Calculated properties

RhTa$_{2}$Zr$_{2}$ [I4/mmm, No. 139], (1 0 1) facet, t$_{film}$ = 13.0 Å / HSE06 / density of states within about 0.2 eV of the Fermi level: 0.739 states/eV per atom
MoTi$_{2}$C$_{2}$Si [P6$_{3}$mc, No. 186], Zr substitutional on Ti (3-fold site), 1-in-16 replacement / PBEsol / substitution energy: 0.36 eV
InCuLu [P$\bar{6}$2m, No. 189], (10$\bar{1}$0) facet, t$_{film}$ = 6.3 Å / r2SCAN / surface energy: 1.55 J/m²
RhMnAs [P6$_{3}$mc, No. 186] / OFR2 / density of states within about 0.4 eV of the Fermi level: 0.430 states/eV per atom / spin polarisation near the Fermi level: 16.59 % / largest spin moment on one atom: 3.668 μB; vs experiment: RhMnAs (hexagonal Fe2P-type, P-62m): ordered moment = 3.55 μB (for Mn, 6 K, neutron diffraction)